Crystal; Space group; System; Theory; Remark; Result; expt.
MnPd4Zn; P21/m; (010) surface, 6.2 Å film; PBE; not the ground state; "D(E) averaged from about 0.2 eV below to about 0.2 eV above E_F 0.403 states/eV per atom; largest on-site spin moment 4.078 Bohr magnetons"; -
FeB-type titanium monosilicide; -; (100) facet, t_film = 12.9 Å; PBEsol; -; D(E) averaged from about 0.2 eV below to about 0.2 eV above E_F 0.534 states/eV per atom; -
ZnSnPAs; R3m, rhombohedral; -; PET-OMAD-S (machine-learned potential); -; cell volume per atom 24 Å³ per atom; -
BiSi2TaO8; I-4m2; (100) surface, 10.3 Å film; PBE; -; electron affinity χ 4.2 eV; -
LiScTe2; R3m, rhombohedral; (11-20) facet, t_film = 6.9 Å; HSE06; -; valence band maximum below the vacuum level 5.7 eV; -
ordered Ta0.5Nb0.5C; P4/mmm, tetragonal; (110) facet, t_film = 4.4 Å; PBEsol; doubtful; D(E) averaged from about 0.2 eV below to about 0.2 eV above E_F 0.376 states/eV per atom; -
Ba4Cl5F3; Pm; -; r2SCAN+rVV10; -; formation energy -3.4 eV atom⁻¹; -
rock-salt PbSe; Fm-3m; (110) surface, 17.5 Å film; PBE; -; valence band maximum below the vacuum level 4.6 eV; -
VTiMo2N4; P-3m1, trigonal; O_N (next to 3 Mo and 3 V), O doping level: 6.25%; r2SCAN; -; D(E) averaged from about 0.4 eV below to about 0.4 eV above E_F 0.401 states/eV per atom; -
ordered SnS1.25Se0.75; Cm, monoclinic; S_Se^{×} (site 2 of 2), 24-atom simulation cell; PBEsol; -; "avg. 1NN radial relaxation around the defect (+ outward, − inward) -0.012 Å; maximum host-atom displacement 0.025 Å"; -
tungsten phosphide; -; film, in (100) orientation,, thickness of about 8 Å, with substitution of the outermost P by Bi; rSCAN; -; calculated band gap 0.0 eV; -
bismuth oxytelluride; I4/mmm, tetragonal; (101) facet, t_film = 11.4 Å; PBEsol; -; electron affinity χ 3.4 eV; -
sodium bismuth sulfide; Fdd2, orthorhombic; (100) facet, t_film = 10.2 Å; MACE-MPA-0 (machine-learned potential); -; surface energy 0.5 J/m²; -
CrMnAlSb; P21; -; PBE; -; formation energy 0.1 eV atom⁻¹; -
PtSSe; P2_1/m, monoclinic; two-dimensional (2D) nanosheet, N = 2 layers; PBE+D3(BJ); -; "nearest-neighbor distance averaged over all atoms 2.431 Å; separation of the outermost nuclei along the surface normal 7.551 Å; average spacing between adjacent layers 4.921 Å"; -
ferroelectric lithium niobate; -; (11-20) facet, t_film = 10.3 Å; PBEsol; -; calculated direct gap E_g,dir 3.135 eV; bulk LiNbO3 (R3c): smallest direct gap = 4.12 eV (optical absorption)